First-principles data

Pb2ZrTiO6 [P4mm, tetragonal]; DFT (PBEsol); average volume per atom 13.5 Å^3/atom
CdZnCl2Br2 [Cm, monoclinic], +3% biaxial strain in (100), no Poisson relaxation; HSE06@PBE; calculated minimum direct energy gap 4.258 eV
ordered InP0.25Sb0.75 [Cm, monoclinic]; PET-OMAD-S+D3(BJ) (machine-learned potential); average volume per atom 30.9 Å^3/atom
ordered Hg0.5Zn0.5Te [P-4m2, tetragonal], -2.25% [110] uniaxial strain; DFT (PBEsol); a-axis length 4.412 angstrom; length of lattice vector c 6.366 angstrom; ρ_calc 6.988 g/cc; mean nearest-neighbour (NN) spacing 2.683 angstrom; smallest first-neighbour distance of zinc 2.643 angstrom; longest Zn bond length in the first coordination shell 2.643 angstrom
TiTaNbCo9 [Amm2, orthorhombic]; PET-OMat-S (machine-learned potential); formation enthalpy -0.22 eV atom⁻¹
NaPt2 [Fd-3m], on the lattice of NaAg2; DFT (PBE) (remark: without LO-TO splitting); highest optical phonon frequency at Γ 142 cm^-1
ordered Sc0.8Al0.2N [I4/mmm, tetragonal]; PET-OMAD-S (machine-learned potential) (remark: without LO-TO splitting); highest optical phonon frequency at Γ 769 cm^-1
ilmenite-type MnTiO3; DFT-LDA; max. atomic spin moment ms 4.029 μ_B [experimental value: ordered moment = 4.529 μB (for Mn, 5 K, neutron powder diffraction)]
27R-SiC [R3m, rhombohedral], +1% biaxial strain parallel to (0001); DFT (r2SCAN); hole eff. mass (directional harmonic avg.) 0.595 mₑ; energy relative to the unstrained structure 3.879 meV/atom; direction-averaged in-plane stress σip (positive for tension) 6.005 GPa [experimental value: unstrained SiC (α, P63mc): hole mass = 1 m_e (weighted average)]
GaVC2 [P63mc]; SevenNet-l3i5 (machine-learned potential); min. optical phonon freq. at Γ (imag. as negative) 61.52 cm^-1
CuSbSe2O8 [Pm, monoclinic]; MACE-MPA-0 (machine-learned potential); min. optical phonon freq. at Γ (imag. as negative) 55.67 cm^-1
ordered Ge0.125Si0.875 [Pm, monoclinic], applied [010]–[100] shear of +1.5%; GFN1-xTB (tight binding) (remark: without LO-TO splitting); highest optical phonon frequency at Γ 444 cm^-1
NbMoS3Se [P3m1, trigonal]; DFT (r2SCAN); DOS near EF (about ±0.2 eV) 0.445 states/eV per atom
MnFe7N2 [P4/mmm, tetragonal]; SevenNet-l3i5 (machine-learned potential); formation enthalpy -0.06 eV atom⁻¹
cubic HfO2 [Fm-3m]; PET-MAD-S 1.6 (machine-learned potential); average volume per atom 10.8 Å^3/atom [experimental value: volume = 11.15 Å³/atom (diffraction)]
Mo3WS8 [Pmm2], +1.6% biaxial strain in the (010) plane, other dimensions held; HSE06@PBE; calculated minimum direct energy gap 1.974 eV